{"compound": "rhombohedral Bi", "space_group": "R-3m", "system": "+0.75% shear strain between [1-100] and [11-20]", "method": "PBEsol", "remark": "doubtful: the k-mesh, or the interpolation on it, may be too coarse", "density of electronic states g(E) within roughly 0.2 eV on either side of the Fermi level [states/eV per atom]": 0.111}
{"compound": "cubic AgCl6FrGaK", "space_group": "F-43m, cubic", "method": "PET-MAD-S 1.6 (machine-learned potential)", "cell volume per atom [Å³ per atom]": 26.6}
{"compound": "monoclinic dibarium diphosphate", "space_group": "C2/m, monoclinic", "method": "PBEsol", "cell volume per atom [Å³ per atom]": 16.5, "lab value": "Ba2P2O7 (Pnma): volume 16.33 Å³/atom (298 K, diffraction)"}
{"compound": "Ti6AgIn", "space_group": "Pm-3", "system": "at 1.5 GPa", "method": "r2SCAN+SOC", "remark": "doubtful: the average over energy may be far from the value at the Fermi level itself, and can even change the other way", "density of electronic states g(E) within roughly 0.2 eV on either side of the Fermi level [states/eV per atom]": 0.966}
{"compound": "MoPt2-type VPt2", "space_group": "Immm", "method": "r2SCAN", "bulk modulus B [GPa]": 269}
{"compound": "monoclinic BeMg2Se4Sn", "space_group": "C2/m, monoclinic", "method": "HSE06", "theoretical band-gap energy [eV]": 0.66}
{"compound": "tetragonal CoHf4Zr", "space_group": "P4/mmm, tetragonal", "system": "+2.4% uniaxial deformation along [001]", "method": "SevenNet-l3i5 (machine-learned potential)", "cell volume per atom [Å³ per atom]": 20.2}
{"compound": "triclinic C28H12F4N4O2S2", "space_group": "P-1, triclinic", "system": "at 2 GPa", "method": "r2SCAN+D3(BJ)-ATM", "theoretical lowest direct band-gap energy E_dir [eV]": 0.414}
{"compound": "LiEuBi", "space_group": "P63/mmc", "system": "on the lattice of LiBaBi", "method": "LDA (VWN)", "spin polarization P close to the Fermi level [%]": 99.41, "largest on-site spin moment [μ_B]": 6.869}
{"compound": "tetragonal Al3Ta5", "space_group": "I4/mcm, tetragonal", "system": "with the lattice vectors of Ta5Ga3", "method": "r2SCAN", "remark": "doubtful: the average over energy may be far from the value at the Fermi level itself, and can even change the other way", "density of electronic states g(E) within roughly 0.4 eV on either side of the Fermi level [states/eV per atom]": 0.609}
{"compound": "trigonal Ag3AlGa2S6", "space_group": "P31c, trigonal", "method": "r2SCAN", "hole conductivity effective mass (directional harmonic mean) [mₑ]": 0.610, "median optical transition energy [eV]": 5.279, "energy difference ΔE with respect to the P31m arrangement having 67% dissimilar-atom pairs [meV per atom]": -0.051}
{"compound": "Nb4CoPtAl6", "space_group": "P-3m1", "system": "-0.8% biaxial strain in the (0001) plane", "method": "r2SCAN", "density of electronic states g(E) within roughly 0.4 eV on either side of the Fermi level [states/eV per atom]": 0.548, "energy difference ΔE with respect to the unstrained lattice [meV per atom]": 2.104, "average in-plane stress (tensile positive) [GPa]": -2.674}
{"compound": "triclinic C50H48N6Se2", "space_group": "P-1, triclinic", "method": "r2SCAN+D3(BJ)", "remark": "without LO-TO splitting", "maximum zone-center phonon frequency (no LO-TO splitting) [cm-1]": 3253}
{"compound": "orthorhombic OSiSr3", "space_group": "Pnma, orthorhombic", "system": "(001)-plane biaxial strain: +2.4%", "method": "OFR2", "theoretical band-gap energy [eV]": 0.53, "lab value": "unstrained OSiSr3 (Pnma): band gap 0.84 eV (powder, diffuse reflectance)"}
{"compound": "cubic indium disilicate", "space_group": "Fd-3m, cubic", "system": "+2% biaxial strain parallel to (001), zero out-of-plane strain", "method": "PBEsol", "average in-plane stress (tensile positive) [GPa]": 10.66}
{"compound": "Mg4CdHgCu2Se8", "space_group": "Pm", "method": "PBEsol", "theoretical band-gap energy [eV]": 0.00}
{"compound": "tetragonal Be2Bi4PbSn", "space_group": "I-4, tetragonal", "system": "with the lattice vectors of Be2SnPbSb4", "method": "HSE06", "theoretical band-gap energy [eV]": 0.00}
{"compound": "monoclinic O2SSeTe2", "space_group": "Pm, monoclinic", "system": "(001)-plane biaxial strain: +2%", "method": "HSE06+D3", "theoretical band-gap energy [eV]": 2.10}
{"compound": "tetragonal Au2LiSb", "space_group": "P4/mmm, tetragonal", "method": "r2SCAN", "theoretical band-gap energy [eV]": 0.00}
{"compound": "monoclinic Pb6S3SeTe2", "space_group": "Cm, monoclinic", "method": "PBEsol", "formation enthalpy [eV/atom]": -0.34}
{"compound": "cubic Co5Ti", "space_group": "F-43m, cubic", "method": "r2SCAN", "remark": "doubtful", "elastic stiffness coefficient c44 [GPa]": 95.19, "largest on-site spin moment [μ_B]": 1.884, "Poisson's ratio (Hill)": 0.305, "polycrystalline longitudinal sound velocity [km s⁻¹]": 5.943, "S-wave velocity of the polycrystalline material [km s⁻¹]": 3.145, "elastic Debye temperature θD [K]": 459.6}
{"compound": "MnBi2O6", "space_group": "P-31m", "method": "r2SCAN", "formation enthalpy [eV/atom]": -1.14}
{"compound": "hexagonal Ni7Pt", "space_group": "P-6m2, hexagonal", "system": "(0001)-plane biaxial strain: +1.2%", "method": "HSE06", "remark": "doubtful: the cells may be in different spin or electronic states, so their differences needn't come from the stated change", "net magnetic moment μ [μB/atom]": 0.77}
{"compound": "tetragonal ordered BaZn3.5Cd0.5", "space_group": "P-4m2, tetragonal", "method": "optPBE-vdW", "formation enthalpy [eV/atom]": -0.25}